Calculations on In2V2O7 (Fd-3m) with DFT-HSE06 yield a computed least direct gap of 2.62 eV.
With DFT-HSE06, we obtain for BaCaGaGeN (P21/m) a computed least direct gap of 0.81 eV, a computed band gap with spin-orbit coupling of 0.29 eV and a computed least direct gap with spin-orbit coupling of 0.82 eV.
Calculations on ternary skutterudite Rh$_{2}$Ge$_{3}$S$_{3}$ with DFT-HSE06 yield a computed least direct gap of 1.37 eV and a computed band gap with spin-orbit coupling of 1.12 eV.
With DFT-HSE06, we obtain for C$_{17}$H$_{14}$O$_{4}$ (P$\bar{1}$) a computed least direct gap of 2.65 eV and a computed band gap with spin-orbit coupling of 2.61 eV.
With DFT-HSE06, we obtain for NaYTeS (R3m) a computed least direct gap of 2.92 eV, a computed band gap with spin-orbit coupling of 1.60 eV and a computed least direct gap with spin-orbit coupling of 2.82 eV.
With DFT-HSE06, we obtain for Cs3CdH5 (I4/mcm) a computed least direct gap of 3.63 eV and a computed band gap with spin-orbit coupling of 3.63 eV.
With GW (G₀W₀@r2SCAN), we obtain for lithium orthotantalate (P2/c) a computed least direct gap of 7.16 eV, a quasiparticle weight at valence top of 0.78, a quasiparticle weight at conduction bottom of 0.82, a computed band gap with spin-orbit coupling of 7.06 eV and a computed least direct gap with spin-orbit coupling of 7.13 eV. As measured, Li3TaO4 (alloy, Fm-3m) has a smallest direct gap of 4.95 eV (diffuse reflectance) and a band gap of 4.65 eV.
With DFT-HSE06, we obtain for BaSrSi$_{4}$ (Pnma) a computed least direct gap of 1.38 eV and a computed band gap with spin-orbit coupling of 1.25 eV.